crystal; symmetry; system; method; remark; volume [Å^3/atom]; observed
lanthanum iron gallium sulfide La3FeGaS7; P63; spins ferromagnetic; DFT (PBEsol); doubtful: the run may have ended in a false, metastable or unconverged electronic or spin state; 21.3; La3FeGaS7 (P63): volume 22.52 Å³/atom (173 K, diffraction)
Ti9Cd3CN2; P-3m1; -; r2SCAN meta-GGA; -; 14.7; -
V-Cr compound V2Cr3; I4/mmm; -; r2SCAN-L; -; 12.0; -
La3Si4Sn2; C2/m; -; PET-OMat-S (machine-learned potential); -; 25.0; -